Simulation summary

According to GLLB-SC, Sr2SbBr (space group R-3m) has an electron effective mass m* of 0.45 mₑ.
According to PET-MAD-S 1.6 (machine-learned potential), Al3SiSr (space group I4mm) has a K0 of 62 GPa.
According to PET-MAD-S 1.6+D3(BJ) (machine-learned potential), BiPS (space group P1) (remark: doubtful: the cells may differ in a second way, such as a distortion that only some of them made, so their differences needn't come from the stated change) has a volume per atom of 25.5 A^3/atom.
At the vdW-DF2 level, CuLuOTe (space group P4/nmm) shows a volume per atom of 20.0 A^3/atom.
At the LDA level, Mo3N4V (space group P-6m2) (sheared by +2.4% between the [0001] and [1-100] axes) shows an electronic DOS in a window of about ±0.2 eV centered on the Fermi energy of 0.374 states/eV per atom.
At the r2SCAN level, indium tantalate (space group C2/m) (+1.5% axial strain in the [010] direction) shows a lowest optical phonon frequency at Γ (imaginary shown as negative) of 59.50 cm^-1, a ⟨ε∞⟩ of 3.923 and an isotropically averaged refractive index n(λ → ∞) of 1.981.
At the HISS+SOC level, Sr2AlO3H (space group I4mm) (+1.5% biaxial strain in the (110) plane) shows a theoretical electronic band gap of 5.95 eV.
According to PET-OMAD-S (machine-learned potential), Y4Ge2N (space group I4/mmm) has a K0 of 85 GPa.
According to mTASK, Ag4Au2NaRbS4 (space group C2/m) has an electron effective mass m* of 0.57 mₑ.
According to PET-OMAD-S (machine-learned potential), HgTe2Zn (space group I-42d) (P = 1.5 GPa) (remark: without LO-TO splitting) has an ω_max(Γ) of 195 cm^-1.
According to r2SCAN, O2Ru2S4Sr (space group C2) (+2% (001) biaxial strain, out-of-plane dimension fixed) (remark: without LO-TO splitting) has an ω_max(Γ) of 519 cm^-1.
According to TM, TiNi2In (space group Fm-3m) has an electronic DOS in a window of about ±0.2 eV centered on the Fermi energy of 0.855 states/eV per atom and a mean magnitude of the group velocity on the Fermi surface of 2.952 10⁵ m/s.
At the PET-MAD-S 1.6 (machine-learned potential) level, GaNScY2 (space group P4/mmm) shows a K0 of 84 GPa.
According to GFN1-xTB (tight binding), silicon carbide (space group P-6m2) (P = 2 GPa) has a volume per atom of 14.7 A^3/atom. When SiC (R3m) at ambient pressure is measured, the volume is 10.36 Å³/atom (diffraction).
According to PBEsol, BiIrTi (space group F-43m) has an electron effective mass m* of 0.20 mₑ.
At the SevenNet-0 (machine-learned potential) level, PdRuSc2 (space group P4/mmm) shows a volume per atom of 17.3 A^3/atom.
At the r2SCAN level, MgZr2Rh (space group P4mm) shows a heat of formation of -0.43 eV/atom.
At the PET-OMat-S (machine-learned potential) level, Ta10VCr (space group C2/m) shows a volume per atom of 17.4 A^3/atom.
At the r2SCAN level, ScTi (space group P-3m1) (4:4 superlattice) shows a magnetization M of 0.31 Bohr magnetons per atom.
According to r2SCAN, Sc2HfCu (space group P4/mmm) (-0.5% uniaxial strain along [001]) has a volume per atom of 20.0 A^3/atom.
According to LDA, Sr2Ni2Ru2Si3Ge (space group C2) has a theoretical electronic band gap of 0.00 eV.
According to MACE-MPA-0+D3(BJ) (machine-learned potential), bismuth tellurobromide (space group P2_1/m) has a maximum phonon frequency at Γ (simulation cell) of 161.3 cm^-1.
According to rVV10, Sn3Te2I2 (space group C2/m) has a lowest optical phonon frequency at Γ (imaginary shown as negative) of 33.34 cm^-1.
At the PBEsol level, CaWO4 (space group I41/a) (-1.5% uniaxial strain along [001]) shows a lowest optical phonon frequency at Γ (imaginary shown as negative) of 79.81 cm^-1.